{"compound": "gas-phase reaction SiF3(NHiPr) → SiF3(NH2) + propene", "method": "PBE0-D3(BJ)", "remark": "not checked against measurements", "one-step activation enthalpy at 298 K [kJ mol⁻¹]": 286.7, "single-step entropy of the transition state relative to the reactants at 298 K and 1 bar [J/(mol K)]": -3}
{"compound": "TiO2 in the rutile structure with Al on 2 of the Ti sites and 1 O site left vacant in 16 formula units", "system": "lowest-energy config. found, fully strained (110) epi film on SnO2, SG P1", "method": "r2SCAN+rVV10", "remark": "not checked against measurements; the rutile cell can't hold a distortion that may lower it; for one orientation of the dopants", "mean bond distance around Al [Å]": 1.947, "min. Al bond length [Å]": 1.905, "effective number of nearest neighbors around Al": 5.8, "largest deviation of Al from its ideal lattice site [Å]": 0.13, "mean bond distance around Ti [Å]": 1.914, "min. Ti bond length [Å]": 1.749}
{"compound": "Si-Si bond cleavage in SiH(OSiH3)(SiH3)-SiH3 (a cluster model of the native oxide on silicon) by OH⁻ in aqueous solution", "system": "3 added explicit waters, c(etchant) = 1 mol/L, along the associative path", "method": "B3LYP-D4/C-PCM", "remark": "this method missed its lab check; rough, as its top isn't a saddle", "Gibbs free energy increase at 25 °C between the two points that define the ωB97M-V barrier [kJ mol⁻¹]": 32.8}
{"compound": "t-HfO2:Er (P42/nmc) with 6.25% Er on the cation sublattice and 1.56% charge-compensating V_O on the O sublattice", "system": "unstressed, disorder represented by a single Hf30Er2O63 quasirandom cell", "method": "DFT (r2SCAN)", "remark": "not checked against measurements; the tetragonal cell has distorted in this method", "smallest pseudocubic lattice constant [Å]": 5.079, "intermediate pseudocubic lattice parameter [Å]": 5.100, "largest of the three pseudocubic cell lengths [Å]": 5.186}
{"compound": "gas-phase reaction GaH(NMe2)2 → GaH(NMe2) + NMe2", "method": "a collision-limit estimate on ωB97M-V//PBE0-D3(BJ)", "remark": "not checked against measurements", "log10 of an upper bound on the high-pressure rate constant in s⁻¹ at 200 °C": -14.6, "log10 of an upper bound on the high-pressure rate constant in s⁻¹ at 300 °C": -8.6, "log10 of an upper bound on the high-pressure rate constant in s⁻¹ at 400 °C": -4.4}
{"compound": "polar Pca2₁ phase of ZrO2 with 3.12 cat.% Sr and compensating vacancies on 1.56% of O sites", "system": "film constrained in plane to the (111) net of the polar phase, biaxially strained by +3%, own lowest-energy orientation, alloy modeled by one Zr31SrO63 SQS", "method": "r2SCAN+rVV10", "effective coordination number around Sr": 6.3, "mean bond length around Sr [Å]": 2.462, "effective coordination number around Zr": 6.3, "mean bond length around Zr [Å]": 2.148, "effective coordination number around O": 3.2, "mean bond length around O [Å]": 2.152}
{"compound": "amorphous In-Zn-O with In:Zn = 1:3", "system": "O atom (bonded to 4 Zn; 3.57 Å from the defect) at an O vacancy (charge +2; the missing O was bonded to 4 Zn; nearest metals Zn at 2.4 Å, Zn at 2.5 Å, Zn at 2.6 Å, Zn at 2.6 Å and Zn at 3.3 Å)", "method": "LAK on r2SCAN geometries", "remark": "such values missed their lab check; a learned potential made the glass; includes a lasting rearrangement of the glass", "¹⁷O NMR quadrupolar coupling parameter C_Q [MHz]": -1.79}
{"compound": "the first transition state in the aqueous cleavage of the Ge-Si bond of Ge(SiH3)F2-SiH3 (a cluster model of SiGe) by F⁻", "system": "3 further explicit waters, etchant at 1 mol/L, associative path; at this point: Ge-F forms", "method": "ωB97M-V/SMD//B3LYP-D4", "Wiberg bond order between the central Ge and the leaving Si": 0.94, "central Ge atomic charge (IAO) [e]": 0.93, "IAO partial charge of the leaving silicon atom [e]": 0.46}
{"compound": "an isolated pair of neutral O and Cd atoms", "system": "lowest electronic state found, classical scattering by the repulsive part of the potential, O striking Cd at rest, by laboratory energy", "method": "scalar-relativistic r2SCAN", "remark": "not checked against measurements", "Sn at 114 eV [eV Å²]": 71.2, "Sn at 343 eV [eV Å²]": 127, "Sn at 1142 eV [eV Å²]": 213, "Sn at 3427 eV [eV Å²]": 293}
{"compound": "a-Al2O3 with a surface OH coverage of 7.2 per nm²", "system": "reaction Mo(NMe2)4 → Mo(NMe2)3* + NMe2* (with one of the surface's OH pulled off it and onto the Mo in the product's settled form, so that the unit has no bond to the surface; Mo(NMe2)4 = tetrakis(dimethylamido)molybdenum), supercell area of 1.11 nm²", "method": "optB88-vdW//r2SCAN+rVV10", "remark": "not checked against measurements; a product has no bond to the surface, and might desorb; one patch of a glass that a learned potential made; other bonds change too; the slab has a lower form", "ΔE_rxn (separated reactants → adsorbed products, surface annealed) [eV]": -0.78}
{"compound": "orthorhombic CaIr2B2", "space_group": "Fddd", "system": "axes labelled in order of increasing length, a to c", "method": "DFT (r2SCAN)", "a [Å]": 5.954, "lattice constant b [Å]": 9.242, "unit-cell edge length c [Å]": 10.647, "experiment": "a = 5.877, b = 9.257, c = 10.727 Å (diffraction, on the paper's own axes)"}
{"compound": "fluorine substituting for oxygen in amorphous indium gallium zinc oxide (In:Ga:Zn = 1:3:2)", "system": "site: O, original bonds: O–Ga 1.87 Å, O–Ga 1.87 Å, O–Ga 1.88 Å", "method": "DFT (r2SCAN)", "remark": "a learned potential made the glass; not checked against measurements; one site in one model; in a larger cell the conduction band may take its electrons", "(+/-) level's depth below the conduction band minimum [eV]": -0.73}
{"compound": "formation of Al(CH3CH(CH2)CH3)Cl* and CH3CH(CH2)CH3* from Al(CH3CH(CH2)CH3)2Cl* on the RuAl(100) slab terminated by Al atoms", "method": "harmonic transition-state theory on RPBE//rev-vdW-DF2", "decadic logarithm of the forward rate coefficient in s⁻¹ at 200 °C": 6.7, "decadic logarithm of the forward rate coefficient in s⁻¹ at 300 °C": 7.9, "decadic logarithm of the forward rate coefficient in s⁻¹ at 400 °C": 8.6, "base-10 logarithm of the per-site reverse rate constant in s⁻¹ at 300 °C and unit coverages": 6.9, "base-10 logarithm of the reactive sticking coefficient at 300 °C": -7.5}
{"compound": "α-AlF3(11-20)", "system": "reaction Al(hfac)3* → Al vacancy + Al(hfac)3(g) at a top Al atom (originally bonded to 5 F), 1.39 nm² cell", "method": "r2SCAN+rVV10", "remark": "not checked against measurements; a state may be metastable", "desorption energy (E_des) of the etch product [eV]": 3.62}
{"compound": "clean Cu2O(111) surface", "system": "reaction Cu* + TiF4(g) → [1 Ti in Cu's place, with 3 F adsorbed]* + CuF(g) at a top Cu atom (originally bonded to 1 O), cell area 1.24 nm²", "method": "RPBE//r2SCAN+rVV10", "remark": "not checked against measurements; a state may be metastable; its electronic state is in doubt; the new atom lies far from the old one's site", "energy change of the conversion reaction [eV]": 1.48}
{"compound": "metathesis reaction MoO2F2 + AlH3 → MoH(O)2F + AlH2F in the gas phase", "method": "ωB97X-D3(BJ)", "TS entropy at 298 K and 1 bar relative to separated reactants (singlet pathway, step 2 of 2) [J/(mol K)]": -145.0, "ΔE_ZPE (separated reactants → transition state of singlet step 2 of 2) [kJ mol⁻¹]": 10.2}
{"compound": "gas-phase reaction ZnCpCl → ZnCl + Cp", "method": "PBE0-D3(BJ)", "remark": "not checked against measurements", "bond dissociation energy at 298 K (as an enthalpy) [kJ mol⁻¹]": 273.1, "entropy of reaction at 298 K and 1 bar [J/(mol K)]": 184}
{"compound": "OH-terminated α-cristobalite SiO2(101) with 4.9 single Si-OH groups per nm²", "system": "band of the O-H stretch of OH bonded to Si (the higher in wavenumber of 2 such; one mode per cell) at the reacting site after the step O-H* + SiH2I2 → O-SiH2I* + HI, simulation cell of 1.6 nm²", "method": "r2SCAN+rVV10", "remark": "such values missed their lab check in r2SCAN+rVV10; the product may have lower forms", "ω_harm [1/cm]": 3839, "anharmonic wavenumber ν̃_anh (Morse approximation) [1/cm]": 3654, "harmonic band position after H → D exchange [1/cm]": 2796}
{"compound": "hydroxylated monoclinic ZrO2 (-111) surface with a bridging OH density of 4.5 nm⁻²", "system": "reaction MoCl5 → MoCl4* + Cl* at a full inhibitor layer of aniline (bound by aniline + OH* → C6H6N* + H2O; 2.3 per nm²), supercell area of 1.33 nm²", "method": "optB88-vdW//r2SCAN+rVV10", "remark": "not checked against measurements; an unconfirmed saddle; other bonds change too", "apparent activation energy relative to the separated reactants [eV]": -1.77, "activation barrier from the adsorbed state [eV]": 0.08, "shift of the transition-state energy by the inhibitor, inhibited less uninhibited surface, each at its best site [eV]": 0.95}
{"compound": "amorphous InGaZnO4 (a-InGaZnO4)", "system": "O atom (bonded to 2 In and 1 Ga; 2.88 Å from the defect) at an O vacancy holding one H (charge +1; as H on metal; the missing O was bonded to 1 In and 3 Zn; nearest metals Zn at 1.8 Å, Zn at 2.0 Å, In at 2.2 Å, Zn at 2.6 Å and Ga at 3.3 Å)", "method": "DFT (r2SCAN)", "remark": "not checked against measurements; a learned potential made the glass; without the cell's charged background, about 0.2 eV higher per unit of positive charge; with the core hole its sign may differ", "initial-state chemical shift of the O 1s binding energy from its mean in the defect-free film [eV]": -0.39, "initial-state chemical shift of the O 1s XPS binding energy from the same atom's defect-free value [eV]": 0.17}
{"compound": "aqueous [VO2(OH)2]⁻", "system": "tetrahedral, singlet", "method": "ωB97M-V/SMD//B3LYP-D4 with no outer waters", "IAO-derived charge on the vanadium atom [e]": 1.43, "average intrinsic atomic orbital (IAO) charge per OH ligand [e]": -0.47, "mean IAO partial charge per oxo oxygen [e]": -0.75, "max q_IAO(H) [e]": 0.404}
{"compound": "the aqueous cleavage of the Ge-F bond of [GeF4-F]⁻ by acid hydrolysis with H3O⁺", "system": "3 further explicit waters, etchant at 1 mol/L, associative path", "method": "ωB97M-V/SMD//B3LYP-D4", "remark": "this method missed its lab check", "reactant-complex free energy at 25 °C, referenced to the free reactants [kJ mol⁻¹]": 26.8, "Gibbs free energy change for forming the intermediate adduct from the separated reactants at 25 °C [kJ mol⁻¹]": 2.9, "ΔG(separated reactants → TS2) for Ge–F bond cleavage with 2 transfers of H at 25 °C [kJ mol⁻¹]": 57.2, "ΔG of the product complex vs. separated reactants (25 °C) [kJ mol⁻¹]": 16.5}
{"compound": "TiO2 (rutile)", "system": "(111) film clamped to the lattice of RuO2, space group C2/m, the ideal rutile cell's axes a ≤ b, single domain at 0 K and fixed strain", "method": "r2SCAN+rVV10 with PBEsol's Born charges and ε∞", "remark": "this method missed its lab check; undoped rutile TiO2 comes out much too soft", "lowest principal value of the static dielectric constant κ": 81.6, "middle eigenvalue of the static dielectric tensor": 171, "largest principal zero-frequency dielectric constant": 378}
{"compound": "AsH3 adsorbed on Si(111), with one CH3 on each top Si atom", "system": "coverage 0.87 per nm², intact", "method": "r2SCAN+rVV10", "remark": "not checked against measurements", "E_ads (negative for stable adsorption) [eV]": -0.15}